Computed values

When Sn₆Co₃NiTe₆ (R-3) is calculated with r2SCAN, the maximum atomic magnetic moment μ_max is 0.73 Bohr magnetons, the saturation magnetic polarisation Js is 0.03 T, the magnitude of the spin polarisation P at the Fermi energy is 99 % and the lowest energy among non-FM spin configurations, referenced to FM is 19 meV per magnetic atom.

When MoNi₂O₆ (Pbcn) is calculated with r²SCAN+U, the maximum atomic magnetic moment μ_max is 1.66 Bohr magnetons, the saturation magnetic polarisation Js is 0.00 T and the lowest energy among non-FM spin configurations, referenced to FM is -1 meV per magnetic atom.

When Na₂IrO₆H₆ (P-1) is calculated with r²SCAN+rVV10, the maximum atomic magnetic moment μ_max is 0.49 Bohr magnetons, the saturation magnetic polarisation Js is 0.00 T and the lowest energy among non-FM spin configurations, referenced to FM is -1 meV per magnetic atom.

When Ni₈O₉ (R-3m) is calculated with r²SCAN+U+rVV10, the maximum atomic magnetic moment μ_max is 1.66 Bohr magnetons, the saturation magnetic polarisation Js is 0.00 T and the lowest energy among non-FM spin configurations, referenced to FM is -100 meV per magnetic atom.

We ran r²SCAN+rVV10 on Hg3Cd8MoTe8Se4 (Cm) (remark: the magnetic order is undecided) and found that its maximum atomic magnetic moment μ_max is 2.54 Bohr magnetons, its saturation magnetic polarisation Js is 0.06 T and its lowest energy among non-FM spin configurations, referenced to FM is -2 meV per magnetic atom.

We ran r2SCAN on EuTa7O19 (P6322) (remark: the magnetic order is undecided) and found that its maximum atomic magnetic moment μ_max is 6.05 Bohr magnetons, its saturation magnetic polarisation Js is 0.00 T and its lowest energy among non-FM spin configurations, referenced to FM is 0.0 meV per magnetic atom.

When TcWNb₁₀Bi₄O₃₆ (P-1) is calculated with r2SCAN (remark: the magnetic order is undecided), the maximum atomic magnetic moment μ_max is 1.58 Bohr magnetons, the saturation magnetic polarisation Js is 0.05 T and the lowest energy among non-FM spin configurations, referenced to FM is 0.0 meV per magnetic atom.

When Mn₈Ge (Cmcm) is calculated with r2SCAN, the maximum atomic magnetic moment μ_max is 3.79 Bohr magnetons, the saturation magnetic polarisation Js is 0.00 T and the magnitude of the spin polarisation P at the Fermi energy is 0.00 %.

When IrBiKO₆ (Imm2) is calculated with r2SCAN, the maximum atomic magnetic moment μ_max is 0.94 Bohr magnetons, the saturation magnetic polarisation Js is 0.00 T and the lowest energy among non-FM spin configurations, referenced to FM is -36 meV per magnetic atom.

When Ba2ZrWO6 (Fm-3m) is calculated with r2SCAN, the maximum atomic magnetic moment μ_max is 0.66 Bohr magnetons, the saturation magnetic polarisation Js is 0.00 T, the magnitude of the spin polarisation P at the Fermi energy is 0.00 % and the lowest energy among non-FM spin configurations, referenced to FM is -101 meV per magnetic atom.

We ran HSE06 on Cr₄Al₂O₉ (P321) and found that its maximum atomic magnetic moment μ_max is 2.44 Bohr magnetons, its saturation magnetic polarisation Js is 0.00 T and its lowest energy among non-FM spin configurations, referenced to FM is -71 meV per magnetic atom.

We ran r²SCAN+U on Ni₁₁La₁₉O₄₀ (P1) (remark: the magnetic order is undecided) and found that its maximum atomic magnetic moment μ_max is 1.63 Bohr magnetons, its saturation magnetic polarisation Js is 0.06 T and its lowest energy among non-FM spin configurations, referenced to FM is -36 meV per magnetic atom.

We ran r2SCAN on FeBiBr₄ (P4/nnc) and found that its maximum atomic magnetic moment μ_max is 3.45 Bohr magnetons, its saturation magnetic polarisation Js is 0.00 T and its lowest energy among non-FM spin configurations, referenced to FM is -6 meV per magnetic atom.

We ran r2SCAN on TcIn₂₂Sc₈MgS₄₈ (R3) (remark: the magnetic order is undecided) and found that its maximum atomic magnetic moment μ_max is 1.95 Bohr magnetons.

We ran r2SCAN on Al₂Co₃O₈ (R-3m) and found that its maximum atomic magnetic moment μ_max is 0.21 Bohr magnetons, its saturation magnetic polarisation Js is 0.10 T, its magnitude of the spin polarisation P at the Fermi energy is 100 % and its lowest energy among non-FM spin configurations, referenced to FM is 4 meV per magnetic atom.

We ran r2SCAN on LiGdCl4 (I41/a) (remark: the magnetic order is undecided) and found that its maximum atomic magnetic moment μ_max is 6.97 Bohr magnetons, its saturation magnetic polarisation Js is 0.59 T and its lowest energy among non-FM spin configurations, referenced to FM is 0.0 meV per magnetic atom.

When CdCu₂₂Eu₆ (Fm-3m) is calculated with r2SCAN, the maximum atomic magnetic moment μ_max is 6.79 Bohr magnetons, the saturation magnetic polarisation Js is 1.09 T, the magnitude of the spin polarisation P at the Fermi energy is 4 % and the lowest energy among non-FM spin configurations, referenced to FM is 15 meV per magnetic atom.

We ran r2SCAN on Sr4NiFeGe2O12 (P4/mmm) (remark: the magnetic order is undecided) and found that its maximum atomic magnetic moment μ_max is 2.78 Bohr magnetons, its saturation magnetic polarisation Js is 0.21 T, its magnitude of the spin polarisation P at the Fermi energy is 17 % and its lowest energy among non-FM spin configurations, referenced to FM is 4 meV per magnetic atom.

When Tc2Fe (I4/mmm) is calculated with OFR2 (remark: the magnetic order is undecided), the maximum atomic magnetic moment μ_max is 2.64 Bohr magnetons, the saturation magnetic polarisation Js is 0.91 T, the magnitude of the spin polarisation P at the Fermi energy is 2 % and the lowest energy among non-FM spin configurations, referenced to FM is 2 meV per magnetic atom.

We ran r²SCAN+rVV10 on Mg₂Sc₃Ca (P-6m2) and found that its maximum atomic magnetic moment μ_max is 0.40 Bohr magnetons, its saturation magnetic polarisation Js is 0.00 T, its magnitude of the spin polarisation P at the Fermi energy is 0.00 % and its lowest energy among non-FM spin configurations, referenced to FM is -18.8 meV per magnetic atom.

We ran r²SCAN+rVV10 on CoGa2S4 (I-4) and found that its maximum atomic magnetic moment μ_max is 2.33 Bohr magnetons, its saturation magnetic polarisation Js is 0.00 T and its lowest energy among non-FM spin configurations, referenced to FM is -10 meV per magnetic atom.

We ran r2SCAN on V₃Mn₂Cu₂NaO₁₂ (C2/c) (remark: the magnetic order is undecided) and found that its maximum atomic magnetic moment μ_max is 3.68 Bohr magnetons, its saturation magnetic polarisation Js is 0.39 T and its lowest energy among non-FM spin configurations, referenced to FM is -27 meV per magnetic atom.

When V₂CuO₆ (C2/c) is calculated with HSE06 (remark: the magnetic order is undecided), the maximum atomic magnetic moment μ_max is 0.77 Bohr magnetons and the saturation magnetic polarisation Js is 0.00 T. In the lab, V2CuO6 (P-1) shows an ordered moment of 0.72 μB (for Cu, assuming one of two possible magnetic structures, extrapolated to 0 K, by neutron diffraction, on a powder).

We ran r2SCAN on Mo3NTe3 (R-3) (remark: the magnetic order is undecided) and found that its maximum atomic magnetic moment μ_max is 0.13 Bohr magnetons, its saturation magnetic polarisation Js is 0.06 T, its magnitude of the spin polarisation P at the Fermi energy is 26 % and its lowest energy among non-FM spin configurations, referenced to FM is 3 meV per magnetic atom.

When Fe2P (P-62m) is calculated with r2SCAN, the maximum atomic magnetic moment μ_max is 2.46 Bohr magnetons, the saturation magnetic polarisation Js is 1.11 T, the magnitude of the spin polarisation P at the Fermi energy is 62 % and the lowest energy among non-FM spin configurations, referenced to FM is 35 meV per magnetic atom. When it is measured, the ordered moment is 0.92 μB (single crystal, for Fe, 77 K, polarized neutron diffraction at liquid-nitrogen temperature) and the saturation moment per atom is 0.98 μB (hexagonal).

We ran r2SCAN on VNb₃₂Ba₃O₅₆ (P1) (remark: the magnetic order is undecided) and found that its maximum atomic magnetic moment μ_max is 1.30 Bohr magnetons.

When Rh₂Ni₃O₆ (C2/m) is calculated with r²SCAN+U, the maximum atomic magnetic moment μ_max is 1.65 Bohr magnetons, the saturation magnetic polarisation Js is 0.00 T and the lowest energy among non-FM spin configurations, referenced to FM is -10 meV per magnetic atom.

We ran r2SCAN on U₂KRbO₆ (Fm-3m) and found that its maximum atomic magnetic moment μ_max is 0.93 Bohr magnetons, its saturation magnetic polarisation Js is 0.00 T and its lowest energy among non-FM spin configurations, referenced to FM is -15 meV per magnetic atom.

When FeCoAs (P-62m) is calculated with r2SCAN, the maximum atomic magnetic moment μ_max is 2.81 Bohr magnetons, the saturation magnetic polarisation Js is 0.00 T, the magnitude of the spin polarisation P at the Fermi energy is 0.00 % and the lowest energy among non-FM spin configurations, referenced to FM is -7 meV per magnetic atom.

We ran r²SCAN+rVV10 on NaCr₄Ru(CO)₂₀(C₂HNF₂)₃(CN)F₂ (P1) and found that its maximum atomic magnetic moment μ_max is 2.25 Bohr magnetons and its saturation magnetic polarisation Js is 0.05 T.

When K3NaNi4Si4O14 (P312) is calculated with r²SCAN+U, the maximum atomic magnetic moment μ_max is 1.73 Bohr magnetons, the saturation magnetic polarisation Js is 0.00 T and the lowest energy among non-FM spin configurations, referenced to FM is -3 meV per magnetic atom.

We ran r2SCAN on Au₃Ir₁₀Ni₅ (P-3m1) (remark: the magnetic order is undecided) and found that its maximum atomic magnetic moment μ_max is 0.70 Bohr magnetons, its saturation magnetic polarisation Js is 0.11 T, its magnitude of the spin polarisation P at the Fermi energy is 9 % and its lowest energy among non-FM spin configurations, referenced to FM is -2 meV per magnetic atom.